Calculated properties

| formula | space group | case | measured | method | remark | result |
|---|---|---|---|---|---|---|
| Y<sub>3</sub>Cu<sub>4</sub>Ge<sub>4</sub> | Immm, orthorhombic | +3% strain along the [001] axis, no transverse cell relaxation | - | DFT-r2SCAN | - | mean NN distance 2.635 Å; shortest Cu–neighbor distance in the first coordination shell 2.490 Å; longest Cu–neighbour distance in the first coordination sphere 2.646 Å |
| HfO2 | Pbcn | - | - | GLLB-SC | - | m<sub>e</sub>* 1.08 m_e |
| CH<sub>8</sub>N<sub>4</sub>O<sub>4</sub>S | P-1, triclinic | - | - | rVV10 | doubtful | m<sub>e</sub>* 5.02 m_e |
| Mg4ZnSeTe4 | R3m | - | - | SevenNet-l3i5 (machine-learned potential) | - | formation energy per atom -0.86 eV per atom |
| YCoIn<sub>5</sub> | P4/mmm, tetragonal | - | - | DFT (LDA) | - | mean atomic volume 20.8 Å3/atom |
| C<sub>10</sub>H<sub>6</sub>Cl<sub>2</sub>N<sub>2</sub>O<sub>4</sub> | P-1, triclinic | (001) plane strained biaxially by -1% | unstrained C10H6Cl2N2O4 (P-1): volume 12.06 Å³/atom (200 K, diffraction) | r²SCAN+D3(BJ) | - | mean atomic volume 11.3 Å3/atom |
| MnCo<sub>5</sub>Tl<sub>6</sub> | Cmmm, orthorhombic | (001) plane strained biaxially by +2% | - | DFT-PBEsol | - | mean density of states in a window of roughly ±0.4 eV centred on E<sub>F</sub> 1.023 states/eV per atom; degree of spin polarisation around E<sub>F</sub> -43.37 %; maximum atom-resolved spin moment 3.608 Bohr magnetons; total energy per atom referenced to zero strain 4.716 meV/atom; direction-averaged in-plane stress σ<sub>ip</sub> (positive for tension) 2.239 GPa |
| CoAg<sub>7</sub> | Fm-3m, cubic | - | - | DFT-HSE06 | not the ground state | calculated bandgap 0.00 eV |
| Sr<sub>2</sub>Cu<sub>2</sub>Al | R-3m, rhombohedral | - | - | OFR2 | doubtful: it includes the strain energy of another functional's geometry | formation energy per atom -0.18 eV per atom |
| CsBrF<sub>2</sub> | R-3m, rhombohedral | - | - | SOGGA | - | mean atomic volume 30.6 Å3/atom |
| MgNiGa<sub>5</sub> | P4/mmm, tetragonal | - | - | DFT-PBEsol | - | bulk modulus K 76 GPa |
| Ce2HfO6 | P-3m1 | -2% uniaxial strain along [0001] | - | B3LYP | - | calculated direct band gap 3.482 eV |
| iridium diselenide | R-3m, rhombohedral | - | - | r²SCAN+D3(BJ) | doubtful: the average over energy may be far from the value at the Fermi level itself, and can even change the other way | mean density of states in a window of roughly ±0.2 eV centred on E<sub>F</sub> 0.887 states/eV per atom |
| LiCa<sub>2</sub>AlSe<sub>4</sub> | I-4, tetragonal | - | - | PET-MAD-S 1.6 (machine-learned potential) | without LO-TO splitting | highest phonon wavenumber at q = 0 (without LO–TO splitting) 351 cm-1 |
| Bi<sub>2</sub>OS<sub>2</sub> | P4/nmm, tetragonal | pressurized to 2 GPa | Bi2OS2 (tetragonal layered, CeOBiS2 type, P4/nmm) at ambient pressure: band gap 0.99 eV (powder, diffuse reflectance) | r²SCAN+rVV10 | - | calculated direct band gap 1.028 eV |
| Sc<sub>4</sub>SnSe<sub>3</sub> | Cmmm, orthorhombic | (010) plane strained biaxially by -2.25% | - | CHGNet 0.3.0 (machine-learned potential) | - | mean atomic volume 21.3 Å3/atom |
| ZnHf4In5 | P4/mmm | - | - | DFT-HSE06 | - | mean atomic volume 21.3 Å3/atom |
| TlSe-type InGaTe2 | I4/mcm | +3% uniaxial strain along [100], other dimensions held | - | DFT-HSE06 | - | calculated bandgap 0.32 eV |
| MnPtCoSn | F-43m, cubic | - | - | SOGGA11 | - | mean density of states in a window of roughly ±0.2 eV centred on E<sub>F</sub> 0.827 states/eV per atom; ⟨v<sub>F</sub>⟩ 3.123 10⁵ m/s; degree of spin polarisation around E<sub>F</sub> -51.33 %; maximum atom-resolved spin moment 3.698 Bohr magnetons |
| Mn<sub>3</sub>AlB<sub>4</sub> | Pmmm, orthorhombic | - | - | SevenNet-l3i5 (machine-learned potential) | doubtful: it relaxed to a cell whose proportions differ from the given one's by over 8% | formation energy per atom -0.45 eV per atom |
| cobalt antimonate | P-31m, trigonal | - | - | N12 | without LO-TO splitting | highest phonon wavenumber at q = 0 (without LO–TO splitting) 655 cm-1 |
| BaCaGeS4 | P2_1/m | -1% strain applied along the [100] axis | - | GW (G0W0@r²SCAN) | - | calculated direct band gap 4.443 eV |
| Sc<sub>2</sub>TiSbO<sub>6</sub> | R3, rhombohedral | - | - | DFT-r2SCAN | - | D<sub>calc</sub> 4.768 g/cc; mean NN distance 2.032 Å; a 5.447 Å; c-axis length 14.46 Å; mean distance d<sub>avg</sub> of the 3 nearest atoms from the Sb site 2.201 Å |
| chlorogermane | Cmc2<sub>1</sub>, orthorhombic | pressurized to 1 GPa | - | DFT (LDA) | doubtful | hole conductivity effective mass (directional harmonic mean) 1.248 m_e |